Simulation summary

Formula & Symmetry & experimental value & Method & Result \\
\hline
ZrSiS & No. 129 & - & vdW-DF2 & C$_{33}$ 131 GPa; C$_{44}$ 73.4 GPa; C$_{66}$ 96.0 GPa \\
wurtzite ZnO & P63mc & bulk modulus 144 GPa (wurtzite, Voigt average from measured single-crystal stiffnesses) & DFT-LDA & bulk modulus K 162 GPa \\
Pb$_{3}$(B$_{3}$O$_{7}$)(NO$_{3}$) & No. 62 & a = 10.348, b = 7.891, c = 11.212 Å (293 K, diffraction, on the paper's own axes) & r2SCAN0 & lattice parameter a 10.327 Å; unit-cell parameter b 7.914 Å; c-axis length 11.165 Å \\
monoclinic Al$_{2}$Mo$_{3}$O$_{12}$ & - & - & GGA-PBEsol & ε$_{inf}$ 3.18 \\
HoB$_{2}$ & No. 191 & volume 11.85 Å³/atom (diffraction) & optB86b-vdW & volume 11.8 Å^3/atom \\
Bi$_{12}$SiO$_{20}$ & No. 197 & - & r²SCAN & theoretical minimum direct band gap 3.20 eV \\
Na$_{2}$ZnSn$_{2}$S$_{6}$ & No. 43 & volume 25.28 Å³/atom (293 K, diffraction) & GGA-PBE & volume 26.7 Å^3/atom \\
LiV$_{3}$O$_{8}$ & No. 11 & - & r2SCAN+D3 & lattice parameter a 6.589 Å; unit-cell parameter b 3.539 Å; c-axis length 11.672 Å; β 104.40 deg \\
CeVO$_{4}$ & No. 141 & volume 14.83 Å³/atom (diffraction) & r2SCANh & volume 14.7 Å^3/atom \\
YFe$_{3}$ & No. 166 & a = 5.133, c = 24.6 Å (PuNi3 type) & GGA-PBE & lattice parameter a 5.088 Å; c-axis length 24.265 Å \\
Cs$_{2}$CuCl$_{4}$ & No. 62 & Cs2CuCl4 (I4/mmm): saturation moment per atom 0.1457 μB (along c, 2 K, magnetometry) & r²SCAN & net magnetization 0.14 μB/atom \\
wurtzite ZnS & No. 186 & bulk modulus 80 GPa (energy-dispersive x-ray diffraction in a diamond anvil cell) & r²SCAN & bulk modulus K 78 GPa \\